First-principles data

ordered PbGe0.5Sn0.5 (P3m1, trigonal) / HSE06 hybrid DFT / C33 71.17 GPa / C44 16.89 GPa / isotropic Poisson ratio (VRH) 0.292 / aggregate compressional wave velocity VP 2.944 km/s / polycrystalline shear wave velocity 1.596 km/s / elastic Debye temperature θD 162.1 K
RbVOCl4 (C2) / HSE06 hybrid DFT / formation enthalpy -1.72 eV/atom
C15 TaCr2 / OFR2 / average volume per atom 13.4 Å³/atom [measured: TaCr2 (P63/mmc): volume 14.11 Å³/atom (diffraction)]
NaLi3Se2 (P-4m2) / DFT (PBEsol) / bulk modulus 33 GPa
NbTa3CN3 (P3m1) / DFT-LDA / calculated bandgap 0.00 eV
SnSi4Ge2C3 (Cm) / DFT-LDA / electronic density of states near the Fermi level (within about 0.4 eV) 0.095 states/eV per atom
K2CaH3F (Immm, orthorhombic) / PBEsol+D4 / bulk modulus 26 GPa
CaSnSb2O8 (Cmmm, orthorhombic) / MACE-MPA-0 (machine-learned potential) / formation enthalpy -1.91 eV/atom
Ta2VCu (P42/mmc, tetragonal) / optB88-vdW / average volume per atom 15.7 Å³/atom
MgB2C2 (Pnnm, orthorhombic), +1.8% shear, axes [010] and [001] / TASK / calculated bandgap 1.77 eV
ordered EuRh2As0.5P1.5 (Amm2, orthorhombic) / DFT (PBEsol) (remark: doubtful) / electronic density of states near the Fermi level (within about 0.2 eV) 0.930 states/eV per atom
Te3SeO8 (Pm, monoclinic) / HSE06+D3(BJ) / mh* (harmonic average over directions) 1.283 m_0 / max. Γ phonon freq. (computed cell) 891.9 cm^-1
NbPt3 (P4/mmm, tetragonal) / DFT-LDA / formation enthalpy -0.46 eV/atom
Au3TaSe2Te2 (Cmm2) / DFT-LDA / formation enthalpy -0.21 eV/atom
ordered MgAl0.25Ga0.75AsO (P1, triclinic) / optPBE-vdW / average volume per atom 17.4 Å³/atom
ZnHfS2O (Cc) / HSE06 hybrid DFT (remark: doubtful) / average electron effective mass 0.69 m_0
KB3S5 (P1, triclinic), uniaxially strained by -1.2% along [010] / evGW0@r2SCAN / calculated bandgap 4.61 eV
Y3Sb2S (P-3m1, trigonal) / MACE-MPA-0 (machine-learned potential) / softest optical mode frequency at q = 0 (negative if unstable) 76.84 cm^-1
Rh3Zn (P4/mmm, tetragonal) / DFT-LDA (remark: doubtful) / mean carrier speed at the Fermi energy 3.197 10⁵ m/s
HfRhCuSn (F-43m) / DFT-LDA / softest optical mode frequency at q = 0 (negative if unstable) 107.0 cm^-1
double perovskite Ba2MgWO6 (Fm-3m) / DFT (PBEsol) / bulk modulus 136 GPa [measured: bulk modulus 137 GPa (powder, high-pressure equation of state)]
ZnAlGaSe2STe (P1, triclinic) / HSE06 hybrid DFT / calculated minimum direct band gap 2.674 eV / mh* (harmonic average over directions) 0.392 m_0 / Voigt–Reuss–Hill shear modulus 25.06 GPa / Hill Young's modulus EH 62.41 GPa / isotropic Poisson ratio (VRH) 0.245 / aggregate compressional wave velocity VP 4.063 km/s
RbSr2Ca3 (P4/mmm, tetragonal) / PBEsol+D3(BJ) / electronic density of states near the Fermi level (within about 0.2 eV) 1.055 states/eV per atom
Na2PbCl6 (P-3m1) / PET-OMat-S (machine-learned potential) / softest optical mode frequency at q = 0 (negative if unstable) -62.88 cm^-1